Simulation summary

| compound | symmetry | case | functional | remark | result | measured |
|---|---|---|---|---|---|---|
| Ga2AlPAs2 | P3m1 | at 2 GPa | HSE06 | - | volume 21.5 Å³/atom | - |
| Zn2Pt2IrNiTa2 | C222, no. 21 | under biaxial strain of -0.8% in the (001) plane | PBEsol+DMFT | - | largest lasting moment of a d shell in the paramagnet 0.242 μB; largest instantaneous moment of a d shell 1.013 μB; mass enhancement of the quasiparticles 1.248 | - |
| EuGe2-type barium disilicide | - | ε_[0001] = -2.4%, uniaxial | PET-OMat-S (machine-learned potential) | - | volume 25.7 Å³/atom | unstrained BaSi2 (P-3m1): volume 25.20 Å³/atom (diffraction) |
| In4P2AsSb | P-4m2, no. 115 | - | r²SCAN | - | bulk modulus 58 GPa | - |
| magnesium boron nitride (Mg3BN3) | P4/mmm, no. 123 | under biaxial strain of -2% in the (001) plane | PBEsol | without LO-TO splitting | highest zone-center phonon frequency 1759 cm-1 | - |
| InAg4Sr | F-43m, no. 216 | - | HSE06 | - | density of states within about 0.2 eV of the Fermi level 0.410 states/eV per atom | - |
| W6NbTa | P4/mmm, no. 123 | - | r²SCAN | - | resistivity from phonons at 300 K (in the basal plane) 5.144 μΩ cm; resistivity from phonons at 300 K (along c) 4.988 μΩ cm; electron-phonon coupling constant λ 0.206; electrons' mean free path at 300 K 20.90 nm | - |
| Sn6AuNi5 | R-3, no. 148 | under biaxial strain of -1.5% in the (0001) plane | OFR2 | - | density of states within about 0.4 eV of the Fermi level 0.479 states/eV per atom | - |